Calculated properties

PBE gives Na$_{3}$Li$_{3}$As$_{2}$ (P3m1) a volume of 21.1 Å³ per atom.
MACE-MPA-0 (machine-learned potential) predicts that Sr$_{2}$PbHfO$_{6}$ (Pmm2) has a volume of 15.1 Å³ per atom.
r2SCAN predicts that WMoIrPt (Pmm2) has a volume of 15.0 Å³ per atom.
r2SCAN gives WTiO4 (Pmmm) (+3% biaxial strain in the (100) plane) a volume of 11.3 Å³ per atom.
PET-OMat-S (machine-learned potential) gives Ir2GeSi (P21) a volume of 14.3 Å³ per atom.
PET-OMAD-S (machine-learned potential) gives zinc silicon diphosphide (ZnSiP$_{2}$) (P3m1) a volume of 18.9 Å³ per atom.
r2SCAN+D4 gives Hg4Se3S (P-43m) a volume of 28.4 Å³ per atom.
PET-MAD-S 1.6+D3(BJ) (machine-learned potential) gives Hf$_{2}$ZrTiO$_{8}$ (C222) (under biaxial strain of +1% in the (001) plane) a volume of 13.5 Å³ per atom.
PBEsol predicts that TiMo (R-3m) has a volume of 15.7 Å³ per atom.
In experiments on BaFe2S3 (Cmcm), the volume is 21.70 Å³/atom (diffraction). PET-MAD-S 1.6 (machine-learned potential) predicts that BaFe$_{2}$S$_{3}$ (Cmcm) has a volume of 19.9 Å³ per atom.
PBE gives InB$_{3}$N$_{4}$ (P-6m2) a volume of 11.3 Å³ per atom.
LDA gives NiCu$_{7}$ (C2/m) (under biaxial strain of +2.4% in the (001) plane) a volume of 11.0 Å³ per atom.
PBEsol predicts that TiMoN$_{2}$ (P3m1) (under biaxial strain of -3% in the (10-10) plane) has a volume of 9.3 Å³ per atom.
vdW-DF-cx predicts that MgZnSe$_{2}$ (P3m1) (under biaxial strain of +1.6% in the (0001) plane) has a volume of 25.6 Å³ per atom.
Experimentally, TiO2 (P21/c) has a volume of 8.68 Å³/atom (diffraction). r2SCAN gives baddeleyite-type titanium(IV) oxide a volume of 9.7 Å³ per atom.
SevenNet-l3i5 (machine-learned potential) gives Al$_{3}$As$_{2}$Sb (P3m1) (+0.75% [1-100] uniaxial strain) a volume of 25.8 Å³ per atom.
PBE gives La$_{2}$Lu$_{2}$Sn$_{3}$ (P-6m2) (under 1.5 GPa pressure) a volume of 36.4 Å³ per atom.
PBEsol gives LiNb$_{2}$O$_{5}$ (Cmmm) (+0.75% [010] uniaxial strain) a volume of 12.1 Å³ per atom.
MACE-MPA-0 (machine-learned potential) gives tricobalt carbide (Co$_{3}$C) (Pnma) (-1.2% [100] uniaxial strain) a volume of 8.9 Å³ per atom.
MACE-MPA-0 (machine-learned potential) gives Ti$_{3}$Cu$_{2}$Ru (Pmmn) a volume of 14.6 Å³ per atom.
PBEsol predicts that Hf$_{2}$NbMoN$_{4}$ (P-6m2) (under biaxial strain of -0.5% in the (0001) plane) has a volume of 10.6 Å³ per atom.
When InN (P63mc) is measured, the volume is 15.39 Å³/atom (diffraction). LDA predicts that wurtzite indium mononitride (P6$_{3}$mc) has a volume of 15.3 Å³ per atom.
LDA predicts that CuVSSe (Pmm2) (under biaxial strain of +0.5% in the (001) plane) has a volume of 19.0 Å³ per atom.
Measurements on ZnO (P63mc) find a volume of 11.90 Å³/atom (298 K, diffraction). LDA predicts that zinc monoxide (ZnO) (P6$_{3}$/mmc) has a volume of 13.0 Å³ per atom.